- wolframite-type ScTaO4, manganese incorporated on the tantalum sublattice (MnTa), 1 out of 8: evGW0@r2SCAN calculated widest gap near the Fermi level 2.243 eV, calculated gap between filled and empty levels 1.624 eV
- FrCdCl3 (space group Pm-3m, #221), neutral native cadmium interstitial (Cd_i), 40 atoms/cell: hybrid DFT (HSE06) calculated widest gap near the Fermi level 2.934 eV, calculated gap between filled and empty levels 0.000 eV
- Mg2SnSiN4 (space group I-4), under -1.5% of biaxial strain in the (001) plane: hybrid DFT (HSE06) calculated widest gap near the Fermi level 3.515 eV, calculated gap between filled and empty levels 3.515 eV
- NaSrAs (space group F-43m, #216), neutral lithium interstitial (Li_i), 24 atoms/cell: hybrid DFT (HSE06) calculated widest gap near the Fermi level 1.523 eV, calculated gap between filled and empty levels 0.000 eV
- Pb6Cd2SeTe7 (space group Pm), neutral Te-on-Pb antisite (site 5 of 6), 32-atom cell: r2SCAN+SOC calculated widest gap near the Fermi level 0.436 eV, calculated gap between filled and empty levels 0.436 eV
- CuHg2GaSe4 (space group I-42m), Cd substituting for Hg, 1 in 8: hybrid DFT (HSE06) calculated widest gap near the Fermi level 0.566 eV, calculated gap between filled and empty levels 0.566 eV
- K4PdP2S8 (space group P-1, #2), tellurium incorporated on the sulfur sublattice (TeS) (site 1 of 4), 6.25% Te doping: hybrid DFT (HSE06) calculated widest gap near the Fermi level 2.568 eV, calculated gap between filled and empty levels 2.568 eV
- MgMnBi2S4Br2 (space group C2/m, #12): hybrid DFT (HSE06) (remark: not the ground state) calculated widest gap near the Fermi level 2.380 eV, calculated gap between filled and empty levels 2.380 eV, largest spin moment on one atom 4.566 μB
- MgAl2Se4 (space group I-42m, #121), tellurium incorporated on the selenium sublattice (TeSe), 1 out of 20: DD-r2SCANH calculated widest gap near the Fermi level 3.532 eV, calculated gap between filled and empty levels 3.532 eV
- Ge6SnSe8, neutral vacancy on the selenium sublattice (VSe) (next to 2 Ge and 1 Sn) in a sheet, 30 atoms/cell: hybrid DFT (HSE06) calculated widest gap near the Fermi level 1.304 eV, calculated gap between filled and empty levels 1.304 eV
- MoTe2, two-dimensional crystal: hybrid DFT (HSE06) calculated widest gap near the Fermi level 1.645 eV, calculated gap between filled and empty levels 1.645 eV
- YSc5AlN7 (space group Cm, #8), neutral yttrium-on-scandium antisite (YSc) (site 4 of 5), 28 atoms/cell: hybrid DFT (HSE06) calculated widest gap near the Fermi level 1.174 eV, calculated gap between filled and empty levels 1.174 eV
- LaCrF6 (space group Fm-3m), neutral Cu interstitial, 32-atom cell: HSE03 calculated widest gap near the Fermi level 1.859 eV, calculated gap between filled and empty levels 1.370 eV, net spin moment of the cell 13 μB, largest spin moment on one atom 2.576 μB
- In5Al2N2P5 (space group Imm2, #44), neutral phosphorus-on-nitrogen antisite (PN) (next to 2 Al and 2 In), 28 atoms/cell: hybrid DFT (HSE06) calculated widest gap near the Fermi level 0.886 eV, calculated gap between filled and empty levels 0.886 eV
- ordered In0.25Al0.75Te (space group P6_3mc, #186), gallium incorporated on the aluminum sublattice (GaAl) (site 2 of 3), 1 out of 18: r2SCAN+rVV10 calculated widest gap near the Fermi level 1.046 eV, calculated gap between filled and empty levels 1.046 eV
- Ba2ZrSnO6 (space group I4/mmm): DD-r2SCANH calculated widest gap near the Fermi level 6.943 eV, calculated gap between filled and empty levels 6.943 eV [experimental value: BaZr0.5Sn0.5O3 (alloy, Pm-3m): band gap 4.2 eV (UV-vis diffuse reflectance at room temperature)]
- BaCuBiTe3 (space group P-1), Pb substituting for Bi, 1 in 6: DFT (r2SCAN) calculated widest gap near the Fermi level 0.962 eV, calculated gap between filled and empty levels 0.000 eV
- Bi2Sb2S3Se3, two-dimensional crystal: PBEsol+D3(BJ) calculated widest gap near the Fermi level 0.993 eV, calculated gap between filled and empty levels 0.993 eV
- ordered Mg0.25Zn0.75O (space group I4/mmm, #139), neutral vacancy on the magnesium sublattice (VMg), 40 atoms/cell: hybrid DFT (HSE06) (remark: doubtful: the moment doesn't fit the electron count, so bands are partly filled on this k-mesh) calculated widest gap near the Fermi level 3.096 eV, calculated gap between filled and empty levels 0.000 eV, net spin moment of the cell 1 μB, largest spin moment on one atom 0.084 μB [experimental value: Mg0.25Zn0.75O (alloy, P63mc): band gap 3.83 eV (film, optical absorption)]
- Li2MgBr4 (space group Cmmm, #65), bismuth incorporated on the magnesium sublattice (BiMg), 1 out of 8: DD-RSH-CAM calculated widest gap near the Fermi level 3.221 eV, calculated gap between filled and empty levels 2.676 eV, net spin moment of the cell 1 μB
- Bi2Si3O9 (space group P6_3/m, #176): MN15-L calculated widest gap near the Fermi level 4.405 eV, calculated gap between filled and empty levels 4.405 eV
- K6InTe4Cl (space group P6_3mc, #186): DFT-PBEsol calculated widest gap near the Fermi level 2.039 eV, calculated gap between filled and empty levels 2.039 eV
- RbKAuSb (space group #40), neutral rubidium on the potassium site, cell size N$_{atoms}$ = 32: HISS calculated widest gap near the Fermi level 1.668 eV, calculated gap between filled and empty levels 1.668 eV
- Ag2GaBSe4 (space group I-4, #82), aluminum incorporated on the gallium sublattice (AlGa), 1 out of 4: mBJ calculated widest gap near the Fermi level 1.959 eV, calculated gap between filled and empty levels 1.959 eV